compound, symmetry, system, method, remark, result, experiment
Cr2 Mg1 Te4, Fd-3m, pressurized to 5 GPa, WC, -, net magnetic moment μ 0.86 Bohr magnetons per atom, -
Ba2ZrPbO6, P4/mmm, -, BLYP, -, heat of formation -2.64 eV/atom, -
Pb1 S1 Se1 Sn1, P3m1, -, LDA, doubtful: it includes the strain energy of another functional's geometry, heat of formation -0.37 eV/atom, -
Ga1 In1 S2, P-3m1, -, PBEsol+D3, -, CBM effective mass 0.16 m₀, -
fully lithiated graphite (LiC6), -, "(0001)-plane biaxial strain: +3%, cell clamped out of plane", GGA-PBEsol, without LO-TO splitting, maximum zone-center phonon frequency (no LO-TO splitting) 1234 cm-1, unstrained LiC6 (P6/mmm): highest zone-centre phonon 1595 cm⁻¹ (Raman)
As1 Mg1 P1 Pb1, R3m, keeping the MgGePAs lattice, revTPSS, -, electronic DOS in a window of about ±0.2 eV centered on the Fermi energy 0.132 states/eV per atom, -
As1 B1 In1 P1, Pm, -, r²SCAN, doubtful: it includes the strain energy of another functional's geometry, heat of formation 0.05 eV/atom, -
LiRuN, P63mc, -, TPSS, -, "elastic tensor component C33 85.86 GPa; elastic tensor component C44 21.11 GPa; polycrystalline Poisson's ratio ν (Hill average) 0.363; longitudinal acoustic velocity (polycrystalline average) 5.181 km/s; speed of sound (shear waves, polycrystal) 2.404 km/s; elastic Debye temperature θ_D 345.6 K", -
hexagonal CdTe, -, -, PBE+D3(BJ), -, calculated bandgap energy 0.60 eV, "CdTe (P63mc): band gap 1.47 eV (film, UV-Vis absorption)"
antifluorite Mg2Sn, Fm-3m, at 6 GPa, r²SCAN, -, calculated bandgap energy 0.30 eV, "Mg2Sn (antifluorite, Fm-3m) at ambient pressure: band gap 0.21 eV (298 K)"
As1 B1, P63/mmc, -, GFN1-xTB (tight binding), -, V/N 17.1 Å³/atom, As1 B1 (F-43m): volume 13.63 Å³/atom (diffraction)
Hf2 N5 Nb3, P-6m2, -, PET-OMat-S (machine-learned potential), -, G_VRH 180.4 GPa; E_Hill 446.5 GPa; elastic tensor component C11 514.3 GPa; elastic tensor component C12 152.0 GPa; elastic tensor component C13 139.2 GPa; elastic tensor component C33 675.4 GPa, -
Fe3 Ru1 Si4, R3, "(0001)-plane biaxial strain: +1%, cell clamped out of plane", GW (G0W0@PBE), "doubtful: the step to a band edge, which was taken from another method's bands, may not hold here", calculated bandgap energy 0.18 eV, -
CsKSnCl6, F-43m, -0.8% uniaxial strain along [001], GGA-PBE, doubtful, directionally averaged hole effective mass (harmonic mean) 1.899 m₀, -
Ga1 In3 P4, I422, pressurized to 0.5 GPa, GGA-PBEsol, -, electronic DOS in a window of about ±0.2 eV centered on the Fermi energy 0.567 states/eV per atom, -
ilmenite-type MnNiO3, -, (0001)-plane biaxial strain: +1.6%, GGA-PBEsol, -, largest local spin magnetic moment μ_spin 2.492 μB, "unstrained MnNiO3 (R-3): ordered moment 2.2 μB (for Mn, neutron diffraction)"